Computed values

Co₂Al₅ [P6₃/mmc] was studied in MS2, where its magnetic moment per atom equals 0.0 Bohr magnetons per atom.
Within HSE, MoPt2-type VPt₂ [Immm] is found to have an atomic volume of 15 Å³/atom. Experimentally, it has a volume of 14.39 Å³/atom (diffraction).
Ru2Ge3 [P-4c2] was studied in HSE, where its calculated energy gap equals 0.8 eV. In the lab, it shows a band gap of 0.34 eV (tetragonal (high-temperature), high-temperature phase, from resistivity, resistivity vs temperature).
Na₂Te [Fm3̄m] was studied in vdW-DF2, where its atomic volume equals 34 Å³/atom. In experiments on it, the volume is 32.60 Å³/atom (diffraction).
Within r²SCANh, B4 ZnO (on the r2SCAN structure) is found to have a calculated energy gap of 2.1 eV. Experimentally, it has a band gap of 3.3 eV (298 K).
Within PBE+D3, tetragonal YPO₄ is found to have a length of lattice vector a of 6.910 angstrom and a lattice parameter c of 6.040 angstrom. In the lab, it shows a = 6.885, c = 5.982 Å.
L12 Cu₃Au [Pm3̄m] was studied in DFT-LDA, where its atomic volume equals 12 Å³/atom. When it is measured, the volume is 13.08 Å³/atom (diffraction).
YbAs [Fm-3m] was studied in HSE06+D3, where its Yb spin moment equals 0.97 Bohr magnetons. Experiment gives it an ordered moment of 0.82 μB (for Yb).
InBr₃ [C2/m] was studied in PET-OMATPES (a learned potential that was trained on r²SCAN), at its own relaxed structure and not DFT's, where its atomic volume equals 33 Å³/atom. In the lab, it shows a volume of 30.33 Å³/atom (diffraction).
corundum-type Mg4Ta2O9 [P-3c1] (on the r2SCAN structure) was studied in r²SCAN with independent particles and HSE06's gap, where its electronic contribution to the dielectric constant equals 3.59.
NaCl-type NdN was studied in HSE (remark: 4f levels left out), where its calculated minimum direct band gap equals 0.69 eV.
Within optB88-vdW, α-Ce₃Al is found to have a formation energy per atom of -0.2 eV/atom. Measurements on it find a formation enthalpy of -108 kJ/mol (powder, 300 K, direct isoperibol calorimetry).
Within GGA-PBEsol, red bronze KMo₃O₉ is found to have a length of lattice vector a of 14.776 angstrom, a unit cell dimension b of 7.666 angstrom, a lattice parameter c of 6.370 angstrom and a β angle of 92.53 deg.
Within r²SCANh, δ-NaAsSe₂ (on the r2SCAN+rVV10 structure) is found to have a calculated energy gap of 1.7 eV. In experiments on NaAsSe2 (gamma, monoclinic Pc), the band gap is 1.87 eV (powder, 300 K, diffuse reflectance).
ferroelectric NaNO₂ was studied in B3LYP, Reuss's bound, as under hydrostatic pressure, where its bulk modulus B equals 25 GPa. Experiment gives it a bulk modulus of 21.9 GPa (single crystal, diamond-anvil single-crystal XRD).
calcite-type CoCO₃ was studied in revTPSS (remark: in its own antiferromagnetic order), where its magnetic moment per atom equals 0.0 Bohr magnetons per atom.
UB₄ [P4/mbm] was studied in AM05, where its U spin moment equals 0.00 Bohr magnetons.
Within r²SCANh, chalcopyrite CdSnAs₂ is found to have a shear modulus (isotropic average) of 27.0 GPa, an effective isotropic Young modulus Y of 70.1 GPa, an isotropic Poisson's ratio of 0.296, an elastic stiffness constant C11 of 81.2 GPa, an elastic stiffness constant C12 of 44.9 GPa and an elastic stiffness constant C13 of 46.0 GPa. Measurements on it find a Young's modulus of 75 GPa.
Within BLYP, infinite-layer LaNiO₂ is found to have a Ni spin moment of 0.71 Bohr magnetons.
zircon-type HoPO₄ was studied in GGA-PBE (remark: without LO-TO splitting), where its top zone-centre optical mode equals 1014 cm⁻¹. In the lab, it shows a highest zone-centre phonon of 1057 cm⁻¹ (Raman).
Within GGA-PBEsol, Mg7Si4O14(OH)2 [C2] is found to have an atomic volume of 9 Å³/atom. Measurements on Mg7Si4O14(OH)2 (Pmma) find a volume of 9.28 Å³/atom (diffraction).
Within RPBE, Reuss's bound, as under hydrostatic pressure, Cs₂W₃O₉(TeO₃) [P6₃] (remark: it relaxed far from the starting structure) is found to have a bulk modulus B of 25 GPa.
ZrAu2 [I4/mmm] was studied in r²SCAN0, where its formation energy per atom equals -0.7 eV/atom.
BaHgS₂ [Pmc2₁] was studied in BLYP, where its length of lattice vector a equals 4.361 angstrom, its unit cell dimension b equals 14.977 angstrom and its lattice parameter c equals 7.610 angstrom. In experiments on it, a = 4.217, b = 14.409, c = 7.335 Å (296 K, diffraction, on the paper's own axes).
Within GGA-PBEsol, alpha-NaFeO2-type KBiSe₂ is found to have a calculated minimum direct band gap of 1.44 eV. When KBiSe2 (alloy, Fm-3m) is measured, the band gap is 0.84 eV (diffuse reflectance).
Within rev-vdW-DF2, Be₂C [Fm3̄m] is found to have a shear modulus (isotropic average) of 234 GPa, an effective isotropic Young modulus Y of 508 GPa, an isotropic Poisson's ratio of 0.0854, an elastic stiffness constant C11 of 577 GPa, an elastic stiffness constant C12 of 17.8 GPa and an elastic stiffness constant C13 of 17.8 GPa. Experimentally, Be2C (Fm-3m) has a Young's modulus of 350 GPa and a Poisson's ratio of 0.1 (ceramic, 298 K, hot pressed, 92% dense, 90-96% pure).
Within GGA-PBEsol, Rb3Ti3O(PO4)3(P2O7) [Pca21] is found to have a calculated minimum direct band gap of 2.79 eV. In experiments on it, the band gap is 3.54 eV (orthorhombic, UV-Vis diffuse reflectance).
rock-salt VO [Fm-3m] was studied in PET-OMATPES (a learned potential that was trained on r²SCAN), at its own relaxed structure and not DFT's, where its atomic volume equals 10 Å³/atom. Measurements on it find a volume of 8.74 Å³/atom (diffraction).
Within DFT-LDA, beta-LiAl is found to have a length of lattice vector a of 6.242 angstrom. Measurements on it find a = 6.36 Å (B32 (NaTl type)).
Within rev-vdW-DF2, scheelite-type PbWO₄ [I4₁/a] is found to have an elastic stiffness constant C33 of 93.2 GPa, an elastic stiffness constant C44 of 25.3 GPa and an elastic stiffness constant C66 of 40.6 GPa.
Within B3LYP, Sr2CdGe2OS6 [P-421m] is found to have a length of lattice vector a of 9.819 angstrom and a lattice parameter c of 6.353 angstrom. In experiments on it, a = 9.592 Å (tetragonal).
SbO₂ [Pna2₁] was studied in GGA-PBEsol, where its atomic volume equals 13 Å³/atom. Experiment gives SbO2 (Pna21) a volume of 12.83 Å³/atom (diffraction).